DFT results

- NbO (space group Pm-3m), -0.5% uniaxial strain along [111]: LAK atomic volume 12.9 A^3/atom; vs experiment: unstrained NbO (Pm-3m): volume = 12.44 Å³/atom (diffraction)
- MgLa2FeSe6 (space group R-3): r²SCAN (remark: doubtful) atomic volume 24.6 A^3/atom
- Ti₃Au (space group P4/mmm): rMS-RPBEl atomic volume 17.1 A^3/atom; vs experiment: Ti3Au (Pm-3m): volume = 17.83 Å³/atom (diffraction)
- PdSnF₆ (space group R3̄), -0.75% biaxial strain parallel to (0001): PET-MAD-S 1.6 (machine-learned potential) atomic volume 14.0 A^3/atom